Calculated properties

C7H6N4S3 [P-1] / r²SCAN+D3(BJ) (remark: doubtful: the cell isn't fully relaxed) / volume per atom 11.8 A^3/atom [lab value: volume = 12.04 Å³/atom (100 K, diffraction)]
ZnAl$_2$O$_4$ spinel [No. 227], -0.5% uniaxial strain along [110] / PET-OMat-S (machine-learned potential) / volume per atom 9.7 A^3/atom [lab value: unstrained ZnAl2O4 (Fd-3m): volume = 9.46 Å³/atom (diffraction)]
rhombohedral KScIn$_2$Br$_6$ [No. 146], R3 order with 100% unlike pairs / PBEsol / volume per atom 34.7 A^3/atom
rhombohedral LiNaPb$_2$Cl$_6$ [No. 146], R3 order with 25% unlike pairs / r2SCAN / volume per atom 27.2 A^3/atom
Ca3Y [P4/nmm] / r2SCAN / volume per atom 40.4 A^3/atom
monoclinic Ag$_{10}$Te$_4$SeS [No. 5], at 4.5 GPa / r2SCAN / volume per atom 23.3 A^3/atom
orthorhombic GaAlPAs [No. 25] / GFN1-xTB (tight binding) / volume per atom 22.2 A^3/atom
Cs2CaCd2S4 [C2/m] / optPBE-vdW / volume per atom 29.8 A^3/atom
rhombohedral NiPtF$_6$ [No. 148] / r2SCAN / volume per atom 11.9 A^3/atom [lab value: volume = 12.00 Å³/atom (diffraction)]
tetragonal Mg$_3$Hg$_2$Se$_5$ [No. 119], +0.75% biaxial strain in the (001) plane / PBEsol / volume per atom 27.4 A^3/atom
calcite-type GaBO3 [R-3c] / LDA / volume per atom 8.4 A^3/atom [lab value: volume = 8.53 Å³/atom (100 K, diffraction)]
monoclinic GeAl$_2$S$_4$ [No. 12] / PET-MAD-S 1.6 (machine-learned potential) / volume per atom 19.1 A^3/atom
tetragonal BaCu$_3$Si [No. 129] / r2SCAN / volume per atom 19.0 A^3/atom
hexagonal LiAlO$_2$ [No. 194], at 4 GPa / PBEsol / volume per atom 9.5 A^3/atom [lab value: LiAlO2 (P41212) at ambient pressure: volume = 10.43 Å³/atom (345 K, diffraction)]
tetragonal Y$_2$FePt$_3$Si$_4$ [No. 115] / SevenNet-l3i5 (machine-learned potential) / volume per atom 16.7 A^3/atom
orthorhombic LiAgIn$_2$Se$_4$ [No. 42] / PBEsol / volume per atom 26.4 A^3/atom
cubic Na$_3$VTe$_4$ [No. 217] / PET-OMAD-S (machine-learned potential) / volume per atom 29.2 A^3/atom
cubic TaW$_2$Pt [No. 225] / BEEF-vdW / volume per atom 16.6 A^3/atom
trigonal Hf$_3$CoNi$_2$Si$_3$ [No. 156], +4.5% uniaxial strain along [0001] / SevenNet-0 (machine-learned potential) / volume per atom 16.4 A^3/atom
orthorhombic MgSiB$_4$ [No. 71] / r2SCAN / volume per atom 9.0 A^3/atom
orthorhombic TiSi [No. 65], +1% uniaxial strain along [001] / PBEsol / volume per atom 14.1 A^3/atom
rhombohedral LaFeO$_3$ [No. 167] / CHGNet 0.3.0 (machine-learned potential) / volume per atom 12.5 A^3/atom [lab value: LaFeO3 (Pnma): volume = 12.10 Å³/atom (50 K, diffraction)]
CdI2-type ZrTe$_2$, +1.6% uniaxial strain along [1-100] / r²SCAN+D3(BJ) / volume per atom 31.0 A^3/atom
tetragonal PtCd$_3$ [No. 139] / PET-OMat-S (machine-learned potential) / volume per atom 19.2 A^3/atom
rhombohedral Pt$_3$Cu$_4$ [No. 160], +1% biaxial strain in the (0001) plane / MEAM (force field) / volume per atom 13.6 A^3/atom
CdAl2B6 [P6/mmm] / SG4 / volume per atom 9.3 A^3/atom
monoclinic K$_4$TlInCl$_6$ [No. 12] / HSE06 / volume per atom 32.7 A^3/atom
trigonal Y$_2$Pt$_4$PbGa [No. 164] / PBEsol / volume per atom 19.5 A^3/atom
trigonal Ca$_3$Mg$_6$Sb$_2$PAs$_3$ [No. 157] / PET-MAD-S 1.6 (machine-learned potential) / volume per atom 24.7 A^3/atom
V3S2Te4 [P3m1], spins alternating (11-20) planes / rev-vdW-DF2 / volume per atom 22.3 A^3/atom
triclinic CH$_3$N$_3$O$_2$Se [No. 2] / rVV10 / volume per atom 11.8 A^3/atom
orthorhombic SnPtS$_2$Te$_2$ [No. 44], -2% uniaxial strain along [010] / PBEsol / volume per atom 25.4 A^3/atom